First-principles data

1. cubic double perovskite barium magnesium tungstate, at 2.5 GPa: PBEsol volume 13.0 Å³/atom [experiment: Ba2MgWO6 (Fm-3m) at ambient pressure: volume 13.35 Å³/atom (diffraction)]